Calculated properties

| crystal | symmetry | functional | result | observed |
|---|---|---|---|---|
| orthorhombic RbHgSnTe3 | Cmcm | r2SCAN+rVV10 | spectral width of the hyperbolic regime 0.11 eV; mean imaginary part of the interband dielectric function from 800 to 2500 nm 3.9 | - |
| rhombohedral Cs3Sm3ZrS8 | R-3m | r2SCAN+rVV10 | Zr–S nearest-neighbor distance 2.61 Å; Sm–S nearest-neighbor distance 2.78 Å; Cs–S nearest-neighbor distance 3.46 Å | - |
| tetragonal BaTaO2N | P4/mmm | r2SCAN shifted to the HSE06 gap | long-wavelength refractive index 2.63; high-frequency dielectric constant 6.92; refractive index at 589 nm 3.16; optical anisotropy Δn in the long-wavelength limit 0.741; birefringence (λ = 589 nm) 1.528; energy at which direct absorption first reaches 1 per micrometre 1.79 eV | - |
| orthorhombic Sc3Fe2Ge7 | Cmmm | r2SCAN meta-GGA | formation enthalpy -0.33 eV per atom | - |
| cubic Na2HgPb | F-43m | r2SCAN meta-GGA | absorptive part of the interband relative permittivity at 0.5 eV 24; absorptive part of the interband relative permittivity at 0.75 eV 24; absorptive part of the interband relative permittivity at 1 eV 21; absorptive part of the interband relative permittivity at 1.25 eV 18; absorptive part of the interband relative permittivity at 1.5 eV 18; absorptive part of the interband relative permittivity at 2 eV 36 | - |
| rhombohedral Zn3InGaO6 | R3m | r2SCAN meta-GGA | in-plane (ab) electron effective mass 0.23 m0; effective mass of electrons along the crystallographic c axis 0.23 m0 | Zn3InGaO6 (R-3m): electron mass = 0.2 m_e (Seebeck coefficient against carrier density) |
| orthorhombic Hf2NbGe6 | C222 | r2SCAN meta-GGA | absorptive part of the interband relative permittivity at 3 eV 21; absorptive part of the interband relative permittivity at 5 eV 15 | - |
| triclinic BaLa2(TeO6)(O2) | P-1 | r2SCAN meta-GGA | principal component of the electric field gradient at the barium site -23.5 ×10²¹ V/m²; η_Q(Ba) 0.30; Ba quadrupolar coupling constant C_Q (absolute value) 134 MHz; highest Ba NQR frequency 68.0 MHz; principal component of the electric field gradient at the lanthanum site 9.81 ×10²¹ V/m²; η_Q(La) 0.44 | - |
| C11H9CuIN3O | P-1 | r2SCAN+rVV10 shifted to the HSE06 gap | calculated offset of the absorption onset above the band gap 0.04 eV; energy at which direct absorption first reaches 10 per micrometre 3.71 eV; α at 589 nm (direct transitions only) 0.00 per μm; ideal solar cell efficiency η (thickness L = 0.5 μm, direct absorption) 7.3 % | - |
| Mg14GaAl | Amm2 | r2SCAN meta-GGA | compression modulus 43 GPa | - |
| Mg4AgGa | C2/m | r2SCAN meta-GGA | elastic tensor component C44 40.1 GPa; elastic tensor component C55 27.5 GPa; elastic tensor component C66 36.6 GPa; elastic tensor component C15 -15.4 GPa; elastic tensor component C25 2.3 GPa; elastic tensor component C35 12.4 GPa | - |
| Tl2NpI4Br2 | C2/m | r2SCAN+U | size of the spin moment per neptunium atom with spin-orbit interaction included 2.89 μB | - |